Simulation summary

Experiment gives NbO (Pm-3m) a volume of 12.44 Å³/atom (diffraction). According to OFR2, the niobium oxide NbO (Pm-3m) has a volume of 12.3 Å³ per atom.
At the r2SCAN level, In<sub>3</sub>Al<sub>2</sub>As<sub>4</sub>Sb (R3m) shows a density of 4.945 g/cm³, a mean distance to the nearest neighbour of 2.581 Å, a lattice constant a of 4.269 Å, a lattice constant c of 52.33 Å and a mean distance from the As site to its 4 nearest neighbours of 2.608 Å.
At the r2SCAN level, the strontium calcium nitride SrCa<sub>2</sub>N<sub>2</sub> (P-3m1) shows a mean electron effective mass of 0.28 electron masses.
At the TPSS level, Y4PtAl3 (Pmm2) (-1.5% biaxial strain in the (010) plane) shows a density of states within about 0.2 eV of the Fermi level of 0.830 states/eV per atom.
According to r²SCAN+rVV10, the iron iodide FeI<sub>3</sub> (R-3) has a formation energy of -0.59 eV per atom.
In the lab, NbS2 (P63/mmc) shows a Debye temperature of 304 K (powder, calorimetric, relaxation calorimetry). At the HSE06+D3(BJ) level, NbS2 (Pa-3) shows a transverse speed of sound in a polycrystal of 2.819 km/s and an elastic Debye temperature of 362.3 K.
At the r2SCAN level, Si13C (Imm2) (at 15 GPa) shows a volume of 16.5 Å³ per atom.
In experiments on Ba2YNbO6 (Fm-3m), the band gap is 3.8 eV (powder, diffuse reflectance). At the GW (G₀W₀@PBEsol) level, double perovskite Ba<sub>2</sub>YNbO<sub>6</sub> shows a theoretical smallest direct gap of 4.525 eV.
According to vdW-DF-cx, C<sub>2</sub>H<sub>3</sub>As (Cmc2<sub>1</sub>) has a mean electron effective mass of 1.31 electron masses.
According to SevenNet-l3i5 (machine-learned potential), the molybdenum manganese iridium germanide MoMnIrGe (F-43m) has a bulk modulus of 207 GPa.
According to LDA, the lead zirconium oxide Pb<sub>4</sub>Zr<sub>3</sub>O<sub>10</sub> (I4/mmm) has a mean electron effective mass of 0.40 electron masses.
According to LDA, the sodium copper chloride Na<sub>2</sub>CuCl<sub>3</sub> (I4/mmm) has a mean electron effective mass of 0.37 electron masses.